r²SCAN run on NiCo6Ge (nickel cobalt germanide) (space group P-6m2), +1.5% biaxial strain in (0001), no Poisson relaxation finished: N(E) within ~0.2 eV of EF = 0.790 states/eV per atom, spin polarisation near the Fermi level = -60.73 %, highest spin moment of any atom = 1.849 μB, strain energy = 7.166 meV per atom, average in-plane stress (σxx + σyy)/2 (tensile > 0) = 6.830 GPa
MS-PBEl run on La2PdCdSb2O2 (space group P-4m2) finished: N(E) within ~0.2 eV of EF = 0.283 states/eV per atom
r²SCAN run on HfIr5Al4 intermetallic (space group P4/mmm), +2.25% uniaxial deformation along [001] finished: a = 2.955 Å, unit-cell parameter c = 16.36 Å, crystal density = 14.50 g/cm3, ⟨dNN⟩ = 2.619 Å, shortest Hf–neighbor distance in the first coordination shell = 2.859 Å, maximum first-shell Hf–neighbour separation r_max = 2.955 Å
HSE06 run on Ba2BiSbO6 (space group R-3), +0.5% biaxial strain in the (0001) plane finished: volume per atom = 15.7 A^3/atom; vs experimental value: unstrained Ba2BiSbO6 (R-3): volume = 15.66 Å³/atom (diffraction)
GGA-PBEsol run on Mg3Cd2Zn3O8 (space group Cm), at 12 GPa finished: me* = 0.22 m₀
PBEsol+DMFT run on Fe2Mn5 intermetallic (space group Immm) finished: maximum dynamically screened moment of a d shell in the paramagnetic state = 0.665 μB, largest instantaneous d-shell moment m_inst = 2.143 μB, quasiparticle mass renormalization = 1.834
GGA-PBEsol run on SrAu3Ga intermetallic (space group I4mm) (remark: doubtful) finished: unit-cell parameter c = 10.62 Å
r²SCAN run on LaPtAl intermetallic (space group C2/m) finished: ⟨dNN⟩ (Pt site, 7-fold coordination) = 2.782 Å
PET-OMat-S (machine-learned potential) run on Hg2InBi5 intermetallic (space group Cm) (remark: doubtful: it relaxed to a cell whose proportions differ from the given one's by over 8%) finished: enthalpy of formation = 0.09 eV per atom
r²SCAN run on W2B (tungsten boride) (space group I4/mcm), at 3 gigapascals finished: a = 5.544 Å, unit-cell parameter c = 4.748 Å, crystal density = 17.23 g/cm3, ⟨dNN⟩ = 2.375 Å, shortest W–neighbor distance in the first coordination shell = 2.376 Å, maximum first-shell W–neighbour separation r_max = 3.030 Å; vs experimental value: W2B (I4/mcm) at ambient pressure: density = 17.09 g/cm³; W2B (tetragonal, I4/mcm) at ambient pressure: a = 5.564 Å
r²SCAN run on ordered Mg0.5Zn0.5Se (space group P1) finished: volume per atom = 24.4 A^3/atom
rVV10 run on ordered Zr0.2Ti0.8Se2 (space group P-3m1) finished: bulk modulus = 38 GPa
HSE06 run on PbCrS2 (lead chromium sulfide) (space group P4/nmm) finished: total magnetic moment per atom = 1.00 μB/atom
r²SCAN run on Sn2SbTeSe3 (space group C2) finished: a = 14.08 Å, b = 8.327 Å, unit-cell parameter c = 9.937 Å, crystal density = 5.716 g/cm3, ⟨dNN⟩ = 2.814 Å, lattice parameter β (conventional cell) = 133.8 deg
HSE06 run on ordered Al2S2Se0.5Te0.5 (space group C2/m) finished: energy at which optical absorption first reaches 10 per micrometre = 2.510 eV, reflectivity R(λ = 589 nm) = 30.33 %, refractive index at a wavelength of 589 nm = 3.451, extinction coefficient k at 589 nm = 0.059, refractive index at a wavelength of 193 nm = 1.767, extinction coefficient k at 193 nm = 2.045
r²SCAN run on MgGeAs2 (space group I-42d), +2.4% biaxial strain in the (100) plane, other dimensions held finished: hole conductivity effective mass (directional harmonic mean) = 0.173 m₀, strain energy = 10.88 meV per atom, average in-plane stress (σxx + σyy)/2 (tensile > 0) = 2.869 GPa
HSE06 run on Fe3AlInSi3 (iron aluminum indium silicide) (space group P-1) finished: calculated smallest valence-to-conduction band gap at the same k-point = 1.064 eV
r²SCAN run on Y5Cu4Ga (space group P4/mmm) finished: N(E) within ~0.2 eV of EF = 0.573 states/eV per atom
LAK run on 1T''-NbTe2 finished: calculated electronic band gap = 0.00 eV; vs experimental value: band gap = 0 eV (a metal, no gap)
SevenNet-l3i5 (machine-learned potential) run on LaIr2Ga2 intermetallic (space group I4/mmm) finished: enthalpy of formation = -0.70 eV per atom
BLYP run on CuCN (space group P6mm), (11-20)-plane biaxial strain: +1.2% (remark: doubtful: it relaxed to a cell whose proportions differ from the given one's by over 8%) finished: hole conductivity effective mass (directional harmonic mean) = 3.247 m₀, strain energy = 4.366 meV per atom, average in-plane stress (σxx + σyy)/2 (tensile > 0) = 2.915 GPa
HISS+SOC run on C12H8AgN5O3 (space group C2), at 4.5 gigapascals finished: calculated electronic band gap = 3.39 eV
HSE12 run on Ge2SeTe, sheet finished: E_vac − E_CBM = 3.48 eV
MACE-MPA-0 (machine-learned potential) run on Ta2PtAl3 intermetallic (space group R-3m) (remark: without LO-TO splitting) finished: maximum zone-center phonon frequency (no LO-TO splitting) = 451 cm-1